Computed values

lead zinc tungstate [#225]; PBE0@PBE; theoretical bandgap 5.04 eV
CuCNS [#186], -2.4% strain applied along the [1$\bar{1}$00] axis; GW (G₀W₀@PBE); theoretical bandgap 3.12 eV; vs experimental value: unstrained CuCNS (P63mc): band gap 3.6 eV
ZrMnGe [#189], cell parameters taken from TaMnGe; mBEEF; theoretical bandgap 0.00 eV
BaMn2Si2 [I4/mmm]; HSE06 (remark: doubtful: it relaxed to a cell whose proportions differ from the given one's by over 8%); theoretical bandgap 0.00 eV
Sr3V2O8 [R-3m], -1.5% uniaxial strain along [1-100]; rSCAN; theoretical bandgap 4.00 eV; vs experimental value: unstrained Sr3V2O8 (R-3m): band gap 3.75 eV (powder, UV-vis diffuse reflectance)
Tl2MnSnTe4 [I-42m], +2% biaxial strain in the (001) plane; evGW0@r²SCAN; theoretical bandgap 1.23 eV
FeRh2In [P4/mmm], P4/mmm order with 33% unlike pairs; PBEsol+DMFT; theoretical bandgap 0.00 eV
rocksalt titanium carbide [#225]; LAK; theoretical bandgap 0.00 eV
Lu2C [P-3m1]; HSE06; theoretical bandgap 0.00 eV
AlBiCo2Ta2 [I-42d]; HSE06; theoretical bandgap 1.39 eV
monoclinic hafnium oxide, [010], [001] shear strain component = +3%; rSCAN; theoretical bandgap 4.63 eV; vs experimental value: unstrained HfO2 (P21/c): band gap 5.9 eV
Cr5B3 [I4/mcm], +1.12% shear strain between [001] and [100]; r²SCAN+rVV10; theoretical bandgap 0.00 eV; vs experimental value: unstrained Cr5B3 (I4/mcm): band gap 0 eV (metallic, no gap)